{"formula": "tellurium (Te)", "sg": "Pm3̄m", "case": "under 3 GPa", "xc": "r²SCAN", "density of states within about 0.2 eV of the Fermi level [states/eV per atom]": 0.518, "mean Fermi velocity [10⁵ m/s]": 16.58, "Drude plasma energy (mean over directions) [eV]": 11.10, "resistivity times mean free path, ρλ (mean over directions) [10⁻¹⁶ Ω m²]": 6.647}
{"formula": "PdPtS₄ (palladium platinum sulfide)", "sg": "P2/m", "xc": "SCAN+rVV10", "volume [Å³ per atom]": 18}
{"formula": "Ta₂Se₃ (tantalum selenide)", "sg": "P2₁/m", "xc": "WC", "density of states within about 0.2 eV of the Fermi level [states/eV per atom]": 0.431}
{"formula": "CaNi₂GaSi (calcium nickel gallium silicide)", "sg": "I4mm", "xc": "AM05", "calculated band gap [eV]": 0.0}
{"formula": "SrMgAg intermetallic", "sg": "P4/nmm", "case": "in the SrMgZn lattice", "xc": "GGA-PBEsol", "phonon-limited resistivity at 300 K [μΩ cm]": 14}
{"formula": "MgNb₂Ti intermetallic", "sg": "P4/mmm", "case": "in the MgZr₂Ti lattice", "xc": "MACE-MPA-0 (machine-learned potential)", "remark": "without LO-TO splitting", "highest zone-center phonon [cm⁻¹]": 211}
{"formula": "Zn2SSe", "sg": "P3m1", "case": "+2.25% uniaxial strain along [0001]", "xc": "GGA-PBEsol", "volume [Å³ per atom]": 21}
{"formula": "BaAgGa₃ intermetallic", "sg": "I4̄m2", "case": "in the BaMgGa₃ lattice", "xc": "HSE", "remark": "without LO-TO splitting", "highest zone-center phonon [cm⁻¹]": 160}
{"formula": "MgY₂ intermetallic", "sg": "P4/mmm", "xc": "GGA-PBEsol", "formation energy [eV per atom]": -0.1}
{"formula": "Hf₂WB₂ (hafnium tungsten boride)", "sg": "P4/mbm", "xc": "r²SCAN", "resistivity from phonons at 300 K (in the basal plane) [μΩ cm]": 19.96, "resistivity from phonons at 300 K (along c) [μΩ cm]": 9.316, "electron-phonon coupling constant λ": 0.360, "electrons' mean free path at 300 K [nm]": 8.318}
{"formula": "wurtzite CdSe", "sg": "P63mc", "experiment": "volume = 28.05 Å³/atom (diffraction)", "xc": "SOGGA", "volume [Å³ per atom]": 28}
{"formula": "Li₄CuNCl₂", "sg": "Immm", "xc": "MACE-MPA-0+D3(BJ) (machine-learned potential)", "elastic Debye temperature [K]": 412.6}
{"formula": "Cd4STe3", "sg": "R3m", "xc": "PET-OMAD-S (machine-learned potential)", "volume [Å³ per atom]": 32}
{"formula": "Gd2O3", "sg": "R-3c", "xc": "HSE", "highest zone-centre vibration of the computed cell [cm⁻¹]": 571.6, "largest spin moment on one atom [μB]": 6.930}
{"formula": "Au₂AgCu intermetallic", "sg": "Immm", "xc": "GGA-PBEsol", "volume [Å³ per atom]": 16}
{"formula": "K₂CdGeSe₄", "sg": "I4̄2m", "xc": "B1WC", "calculated smallest direct gap [eV]": 2.929}